Calculated properties

Compound, Symmetry, System, Functional, Remark, Result, observed
2H-indium(III) arsenide, -, -, PBEsol, -, volume 28.2 Å³ per atom, InAs (F-43m): volume 27.79 Å³/atom (diffraction)
MgTa2O6, P42/mnm, -1.6% uniaxial strain along [001], PBEsol, -, "hole mass (harmonic mean over directions) 2.112 m_e; energy relative to the unstrained cell 3.159 meV/atom; uniaxial stress, positive in tension -5.469 GPa", -
ordered Cd₀.₅Hg₀.₅S₀.₅Te₀.₅, No. 156, -, PET-OMat-S (machine-learned potential), without LO-TO splitting, highest zone-center phonon 241 cm⁻¹, -
Co₃Fe, No. 25, -, rev-vdW-DF2, -, volume 10.8 Å³ per atom, -
strontium hafnate, No. 63, uniaxial strain ε = -0.5% along [100], MACE-MPA-0 (machine-learned potential), -, "energy relative to the unstrained cell 0.280 meV/atom; uniaxial stress, positive in tension -1.296 GPa", -
TiSi5C5Sn, P3m1, -, PBE, -, magnetic moment 0.02 μB per atom, -
ordered W₀.₅Mo₀.₅Se₃, No. 123, pressurized to 4 GPa, PBE, doubtful, density of states within about 0.2 eV of the Fermi level 0.650 states/eV per atom, -
AlGa₂Sb₃, No. 119, -, vdW-DF-cx, -, bulk modulus 51 GPa, -
GeSb₂Se₄, -, "2D sheet, in-plane uniaxial ε = -1%, ⊥ shortest lattice translation", rev-vdW-DF2, doubtful: the gap is so narrow that the bands may be crossed or inverted, calculated band gap 0.09 eV, -
ordered In₀.₅Al₀.₅N, No. 187, same cell size and shape as ScAlN₂, r²SCAN0, -, calculated smallest direct gap 3.972 eV, "In0.5Al0.5N (alloy, wurtzite, P63mc): optical gap 2.56 eV (film, sputtered on sapphire, degenerate n-type 10^20-10^21 cm-3, Burstein-Moss shifted)"
Co, Im-3m, -, LDA, -, magnetic moment 1.65 μB per atom, saturation moment per atom 1.41 μB (bcc)
TaTbSrBaO₆, No. 216, -, HSE06, -, calculated band gap 3.77 eV, -